Computed values

Crystal	Space group	Case	Functional	Remark	Result	experimental value
GaAsS3 (150)	Cmc2_1, #36	-	r2SCAN+rVV10	perhaps lowered by a distortion	surface energy 0.28 J/m2	-
Ni(NH3)2C2O4	C2/c, #15	-	the RPA on the spins' coupling (on r2SCAN+U's orbitals)	-	lead of parallel spins by the RPA -7 meV per magnetic atom	-
VPt3	Pm-3m, #221	-	r²SCAN	-	density 17.83 g/cm³; energy above competing phases -22 meV/atom; cohesive energy 5.95 eV/atom; states at Fermi level 0.95 per eV per atom	-
Hg2CdTeSe2	Cmc2_1, #36	-	r2SCAN+rVV10	-	net moment 0.00 μB/atom	-
MnFeAl4	P4/mmm, #123	-	r²SCAN	-	largest atomic moment 2.89 μB; magnetisation 0.00 T; size of the spin polarisation at Fermi level 0.00 %; lead of parallel spins over the best other order -13.9 meV per magnetic atom	-
Pd5Au2Sn	I4/mmm, #139	-	the RPA on formation and cohesion (on r2SCAN's orbitals)	-	cohesive energy by the RPA 3.82 eV per atom	-
Er3Co2Ge4	C2/m, #12	-	r²SCAN	-	bulk modulus 103 GPa	-
Tutton salt Rb2Cu(SO4)2·6H2O	-	-	r2SCAN+U+rVV10	-	volume 10.6 Å³/atom	volume = 11.08 Å³/atom (298 K, diffraction)
NaSbSe2	R-3m	-	diffusion Monte Carlo on cohesion (with LDA's fixed nodes, against r2SCAN)	-	correction by diffusion Monte Carlo to the cohesive energy 0.01 eV per atom	-
Ti8C3N2	R-3m, #166	-	r²SCAN	-	bulk modulus 189 GPa	-
Fe4Co8Ga3Ge	R-3m	-	r²SCAN	-	density 8.87 g/cm³; energy above competing phases -1 meV/atom; cohesive energy 4.55 eV/atom; states at Fermi level 0.26 per eV per atom	-
LiBH3	C2/m	(001) surface	r2SCAN+rVV10	-	surface energy 0.30 J/m2	-
cobalt chromate	Cmcm, #63	-	HSE06	-	net moment 0.00 μB/atom	-
Ti5Te4	I4/m, #87	-	vdW-DF-cx	-	energy of formation -0.72 eV/atom	-
Y3CoO6 (221)	Cmc2_1, #36	-	r²SCAN	may be polar	surface energy 1.05 J/m2	-
LiSnF5	C2/c	-	the RPA on formation and cohesion (on r2SCAN's orbitals)	from white Sn	formation energy by the RPA -2.78 eV per atom	-
FeNi3Al2	P-3m1, #164	-	r²SCAN	-	largest atomic moment 3.06 μB; magnetisation 0.00 T; size of the spin polarisation at Fermi level 0.00 %; lead of parallel spins over the best other order -43 meV per magnetic atom	-
Ta2CrB2	P4/mbm, #127	-	r²SCAN	-	net moment 0.00 μB/atom	-
Sc3Ag4Al4 (114)	Immm, #71	-	r²SCAN	-	work function 3.98 eV	-
YMnAl (103)	Imma, #74	-	r²SCAN	-	surface energy 1.41 J/m2	-
MgAl2GeN4	I-42m, #121	-	AFQMC on cohesion (with the RPA's size correction)	-	cohesive energy by AFQMC 5.168 eV per atom; share of the cohesive energy that comes from correlation 39 %	-
FeCo3Ge	Cmcm, #63	-	r²SCAN	-	bulk modulus 189 GPa	-
Ruddlesden–Popper Sr3V2O7	I4/mmm	-	r2SCANh	-	largest atomic moment 0.75 μB; magnetisation 0.00 T; lead of parallel spins over the best other order -60 meV per magnetic atom	-
CsLaCdTe3	Cmcm, #63	-	r²SCAN	-	energy of formation -1.39 eV/atom	-
LiNiSn	P6_3/mmc, #194	-	r²SCAN	-	energy of formation -0.29 eV/atom	-
NaMgAs	P4/nmm, #129	-	diffusion Monte Carlo on cohesion (with LDA's fixed nodes)	-	cohesive energy by diffusion Monte Carlo 2.61 eV per atom	-
Mg5SeS4	I4/mmm	-	r²SCAN	-	volume 18.2 Å³/atom	-
CaGeTe2	P4/mmm, #123	-	r²SCAN	-	net moment 0.00 μB/atom	-
ordered chalcopyrite zinc tin phosphide	-	-	r2SCAN+rVV10	-	density 4.57 g/cm³; energy above competing phases -32 meV/atom; cohesive energy 3.33 eV/atom	density = 4.52 g/cm³ (chalcopyrite, 298 K, X-ray)
ZrAuIn	F-43m, #216	temperature: 300, doping: 20	a constant relaxation time in r2SCAN with spin-orbit coupling	-	Seebeck coefficient with 10²⁰ electrons per cm³ at 300 K from the bands alone -134 μV/K; Seebeck coefficient with 10²⁰ holes per cm³ at 300 K from the bands alone 213 μV/K	-
Ca2TiO4	I4/mmm, #139	-	r²SCAN	-	density 3.68 g/cm³; energy above competing phases 43 meV/atom; cohesive energy 6.23 eV/atom	-
zinc-blende beryllium telluride	-	-	diffusion Monte Carlo on cohesion (with LDA's fixed nodes)	-	cohesive energy by diffusion Monte Carlo 3.40 eV per atom	cohesive energy = 661 kJ/mol, or 3.43 eV per atom (heats of formation)